Calculated properties

Q: What does r2SCAN meta-GGA give for MnSc2S2Se2 (P1)?
A: The lowest zone-centre optic mode frequency (negative when imaginary) is 71.47 1/cm.

Q: What does GAM give for lanthanum iron germanide (LaFe2Ge2) (I4/mmm)?
A: The lowest zone-centre optic mode frequency (negative when imaginary) is 118.3 1/cm.

Task: estimate the r2SCAN+D3(BJ) result for tantalum selenide (Ta2Se) (P4/nmm) (+2.4% uniaxial strain parallel to [100]).
Answer: lowest zone-centre optic mode frequency (negative when imaginary) 44.34 1/cm

Task: estimate the HISS result for yttrium nickel gallium carbide (YNi2Ga2C) (P4/mmm).
Answer: lowest zone-centre optic mode frequency (negative when imaginary) 108.0 1/cm

Task: estimate the r2SCAN meta-GGA result for indium telluride (In2Te) (R-3m) (pressurized to 8 GPa).
Answer: lowest zone-centre optic mode frequency (negative when imaginary) 60.63 1/cm

Task: estimate the GGA-PBEsol result for Sc2CaSnO6 (R3).
Answer: lowest zone-centre optic mode frequency (negative when imaginary) 168.1 1/cm, orientationally averaged electronic relative permittivity εr,∞ 4.436, directionally averaged long-wavelength refractive index 2.106 and birefringence (ne − no) -0.072

Task: estimate the r2SCAN meta-GGA result for Cs3WO3F3 (R3).
Answer: lowest zone-centre optic mode frequency (negative when imaginary) 40.07 1/cm, orientationally averaged electronic relative permittivity εr,∞ 2.595, directionally averaged long-wavelength refractive index 1.611 and birefringence (ne − no) -0.056

Task: estimate the GGA-PBEsol result for K2PbSnP2 (P3m1).
Answer: lowest zone-centre optic mode frequency (negative when imaginary) 34.09 1/cm

Q: What does r2SCAN meta-GGA give for TlZnRhI6 (P312) (on the lattice of TlCdRhI6)?
A: The lowest zone-centre optic mode frequency (negative when imaginary) is 21.86 1/cm.

Task: estimate the GGA-PBEsol result for manganese aluminum fluoride (MnAlF5) (Immm) (+0.8% biaxial strain parallel to (100)).
Answer: lowest zone-centre optic mode frequency (negative when imaginary) 57.91 1/cm

Task: estimate the r2SCAN meta-GGA result for sodium silver bromide (NaAg4Br5) (I4/mmm).
Answer: lowest zone-centre optic mode frequency (negative when imaginary) 21.44 1/cm, orientationally averaged electronic relative permittivity εr,∞ 4.652, directionally averaged long-wavelength refractive index 2.157 and birefringence (ne − no) -0.025

Task: estimate the GGA-PBEsol result for SbNO (Cc) (+0.5% biaxial strain parallel to (001)).
Answer: lowest zone-centre optic mode frequency (negative when imaginary) 128.9 1/cm, orientationally averaged electronic relative permittivity εr,∞ 4.360 and directionally averaged long-wavelength refractive index 2.088

Q: What does r2SCAN+D4 give for PSF3 (thiophosphoryl trifluoride) (Pmn2_1)?
A: The lowest zone-centre optic mode frequency (negative when imaginary) is 44.33 1/cm, the orientationally averaged electronic relative permittivity εr,∞ is 2.170 and the directionally averaged long-wavelength refractive index is 1.473.

Task: estimate the DFT-LDA result for GeO2 (I41/amd).
Answer: lowest zone-centre optic mode frequency (negative when imaginary) 195.2 1/cm

Task: estimate the PET-OMAD-S (machine-learned potential) result for In2B4N3P3 (C222).
Answer: lowest zone-centre optic mode frequency (negative when imaginary) -72.14 1/cm

As measured, MgCuP (Pnma) has a thermal conductivity of 2.5 W/(m K) (polycrystal, 340 K, less the electrons' part, total conductivity less Wiedemann-Franz part).
Task: estimate the r2SCAN meta-GGA result for magnesium copper phosphide (MgCuP) (P6_3mc).
Answer: lowest zone-centre optic mode frequency (negative when imaginary) 114.7 1/cm, directionally averaged lattice thermal conductivity κL at 300 K 2.034 W m-1 K-1, lattice thermal conductivity perpendicular to the c axis at 300 K 1.935 W m-1 K-1, κph ∥ c at 300 K 2.233 W m-1 K-1 and isotropic average of the lattice thermal conductivity tensor at 300 K in the absence of isotopic disorder 2.043 W m-1 K-1